- Ca₂TaO₄ (I4/mmm), 2 GPa: r2SCAN N(E) within ~0.2 eV of EF 0.344 states/eV per atom
- Ta₂NbAsB₂ (Amm2): PBEsol N(E) within ~0.2 eV of EF 0.741 states/eV per atom
- Ta₂VPd₉ (P-3m1): r2SCAN enthalpy of formation -0.38 eV atom⁻¹
- Mg6ZrO8 (Fm-3m): PBEsol ν (Hill average) 0.215, polycrystalline longitudinal elastic wave velocity vl 8.164 km s⁻¹, shear sound speed (polycrystalline) 4.917 km s⁻¹, Debye characteristic temperature from elastic data 739.2 K
- Zr₃RhGa₅ (P-62m): PET-OMat-S (machine-learned potential) (remark: without LO-TO splitting) highest phonon wavenumber at q = 0 (without LO–TO splitting) 231 1/cm
- Cu₂AsTe (P-6m2), in the Pd₂AsTe lattice: r2SCAN N(E) within ~0.2 eV of EF 0.559 states/eV per atom, average Fermi velocity 6.789 10⁵ m/s, polarization-averaged intraband plasma energy 6.839 eV, Drude plasma frequency for light polarized in the basal plane 6.231 eV, c-axis Drude plasma frequency 7.915 eV, product of resistivity and electron mean free path, averaged over directions 8.751 10⁻¹⁶ Ω m²
- MgCdZnS3 (P1): r2SCAN shear sound speed (polycrystalline) 2.510 km s⁻¹, Debye characteristic temperature from elastic data 297.7 K
- Mg2NiAl3 (P63/mmc): PBEsol+DMFT maximum long-time d-shell magnetic moment in the paramagnetic phase 0.029 μB, maximum instantaneous local moment of a d shell 0.941 μB, quasiparticle mass renormalisation 1.043
- RuNiAl₂ (Fm-3m): PBEsol cell parameter a 5.841 Å, volumetric mass density 7.122 g/cc, average nearest-neighbor distance 2.529 Å
- InAl2N3 (Cmc21): SCAN calculated VBM–CBM gap 2.73 eV
- HfAu₂ (I4/mmm): PBEsol mean atomic volume 17.9 Å^3/atom
- Cr₅W (C2/m): PBEsol bulk modulus K 285 GPa
- K2MgZnAs2 (P-4m2): LDA+SOC calculated VBM–CBM gap 0.32 eV
- GaTaO₄ (C2/m): r2SCAN (remark: doubtful) me* 1.50 m_0
- YPt₃B (P4mm): HSE06 mean atomic volume 15.7 Å^3/atom
- Sc₆YInO₁₂ (R-3): MACE-MPA-0 (machine-learned potential) mean atomic volume 12.8 Å^3/atom
- Sc3Cu4Si2 (P-62m): PBEsol N(E) within ~0.2 eV of EF 0.559 states/eV per atom, G_VRH 67.78 GPa, Hill-averaged Young's modulus 171.5 GPa, elastic stiffness c11 196.4 GPa, elastic stiffness c12 66.21 GPa, elastic stiffness c13 96.49 GPa
- HgMg₃Te₄ (Amm2), +2% axial strain in the [001] direction: PBEsol (remark: without LO-TO splitting) highest phonon wavenumber at q = 0 (without LO–TO splitting) 277 1/cm
- CdAlAsO (Pca2₁): r2SCAN mean atomic volume 18.9 Å^3/atom
- NbMo₅PtIr (Pmm2): PBEsol N(E) within ~0.2 eV of EF 1.179 states/eV per atom, G_VRH 100.9 GPa, Hill-averaged Young's modulus 270.7 GPa, ν (Hill average) 0.341, polycrystalline longitudinal elastic wave velocity vl 5.686 km s⁻¹, shear sound speed (polycrystalline) 2.794 km s⁻¹
- YNbO₄ (P2/c): r2SCAN (remark: without LO-TO splitting) highest phonon wavenumber at q = 0 (without LO–TO splitting) 806 1/cm [observed: YNbO4 (M fergusonite (monoclinic), C2/c): highest zone-centre phonon 815 cm⁻¹ (powder, Raman-active modes only, Raman spectroscopy)]
- B₄P₃Sb (P3m1), +1% strain along the [1-100] axis, no transverse cell relaxation: BEEF-vdW energy difference ΔE with respect to the unstrained lattice 1.296 meV atom⁻¹, uniaxial stress (tension positive) 3.201 GPa
- SnN2 (Pa-3): r2SCAN (remark: without LO-TO splitting) highest phonon wavenumber at q = 0 (without LO–TO splitting) 882 1/cm
- Ba2ZnWO6 (Fm-3m): r2SCAN mean atomic volume 13.5 Å^3/atom [observed: volume 13.37 Å³/atom (diffraction)]